Calculated properties

DFT (PBEsol) run on rutile NiF2 in P42/mnm, -2.4% biaxial strain in the (001) plane finished: strain normal to the (001) plane = 2.295 %
DFT (PBE) run on InGaAlP3 in P3m1, -2% biaxial strain in the (0001) plane finished: volume = 22.0 Å³ per atom
PET-MAD-S 1.6 (machine-learned potential) run on Hf2VPtSi4 in Pm, No. 6, -1% uniaxial deformation along [100] finished: volume = 15.7 Å³ per atom
hybrid DFT (HSE06) run on ordered Al0.75Sc0.25N in P-43m, No. 215 finished: theoretical band gap = 4.44 eV
MACE-MPA-0 (machine-learned potential) run on 4H-germanium, initial space group P63/mmc finished: bulk modulus = 76 GPa [observed: Ge (Fd-3m): bulk modulus = 77 GPa (experimental reference value)]
LAK run on W3Mn3Pt2 in P-6m2 finished: density of states within about 0.2 eV of the Fermi level = 0.809 states/eV per atom
DFT-LDA run on GaSb (gallium antimonide) in Pa-3, No. 205 finished: volume = 25.7 Å³ per atom
DFT (PBE) run on antiperovskite Mn3ZnC in Pm-3m, No. 221, ISPIN = 1 finished: volume = 10.8 Å³ per atom
rev-vdW-DF2 run on AlB3N2As2 in Pmm2, No. 25, 2 GPa finished: volume = 13.1 Å³ per atom
DFT (PBE) run on ordered Ga0.8Al0.2P in Imm2, No. 44, (010)-plane biaxial strain: -1% finished: volume = 20.6 Å³ per atom
DFT (PBEsol) run on WGe2SiO8 in P3, No. 143 (remark: doubtful: it includes the strain energy of another functional's geometry) finished: formation energy = -1.90 eV per atom
GFN1-xTB (tight binding) run on MoSSe, two-dimensional crystal, uniaxial strain of +1% in the sheet plane, transverse to the shortest primitive vector finished: energy relative to the unstrained cell = 0.744 meV/atom, uniaxial stress, positive in tension = 0.736 N/m
DFT-LDA run on ordered Sn0.5Ge0.5S in Pmc21, No. 26 finished: bulk modulus = 46 GPa
DFT (PBEsol) run on WN (tungsten mononitride) in P63mc, No. 186, initial structure: wurtzite finished: density of states within about 0.2 eV of the Fermi level = 0.672 states/eV per atom, mean Fermi velocity = 4.031 10⁵ m/s, energy relative to the P63mc structure = 185.3 meV/atom
PBE+D3(BJ) run on Al2O3 (aluminum oxide) in R-3, No. 148, +2% uniaxial deformation along [0001] finished: volume = 9.2 Å³ per atom [observed: unstrained Al2O3 (R-3c): volume = 8.48 Å³/atom (diffraction)]
DFT (PBEsol) run on CaMnO3 (calcium manganite) in Pm-3m, No. 221, 2.5 GPa finished: theoretical band gap = 0.51 eV [observed: CaMnO3 (Pnma) at ambient pressure: band gap = 1.55 eV (onset of optical conductivity)]